Calculated properties

formula, space group, case, method, result, observed
CuSn2, Fm-3m, -, HSE06, E_f 0.06 eV atom⁻¹, -
Mg2AuIn, Cmmm, -, LDA, frequency of the lowest Γ-point optical mode (negative values denote imaginary frequencies) -26.25 cm^-1, -
ordered Ga2Si0.5Ge0.5S, I-4, -, PBEsol, transverse wave speed c_T in a polycrystalline solid 2.900 km/s; Debye temperature from elastic constants 344.8 K, -
AlCd2NaSe3S, Cm, -, r2SCAN+rVV10, volume 26.2 Å^3/atom, -
WTi3, Amm2, -, PBEsol, volume 16.2 Å^3/atom, -
InPSnS, R3m, -, PBEsol, volume 25.2 Å^3/atom, -
magnesium metagermanate, R32, -, HSE06, calculated minimum direct band gap 5.019 eV, "MgGeO3 (Pbca): optical gap 5.68 eV (polycrystal, 295 K, diffuse reflectance)"
AlGa4BP6, P3m1, -, GFN1-xTB (tight binding), arithmetic mean of the Voigt and Reuss shear moduli 38.71 GPa; VRH Young's modulus 99.62 GPa; elastic stiffness c11 128.4 GPa; elastic stiffness c12 58.00 GPa; elastic stiffness c13 42.13 GPa; elastic stiffness c33 160.3 GPa, -
Sr3Ba3P3ICl2, Cm, -, PBEsol, bulk elastic modulus 31 GPa, -
Al3PO7, R3m, -, HSE06, calculated band-gap energy 7.41 eV, -
LuSr2AsO6, C2/m, -, r2SCAN, E_f -2.86 eV atom⁻¹, -
cesium hexachlorozirconate, P-3m1, +1% uniaxial strain along [1-100], HSE06, calculated minimum direct band gap 5.068 eV; E_strain 0.185 meV atom⁻¹; σ_uniaxial (tensile > 0) 0.177 GPa, "Cs2ZrCl6 (Fm-3m): optical gap 4.77 eV (nanostructure, UV-visible absorption onset)"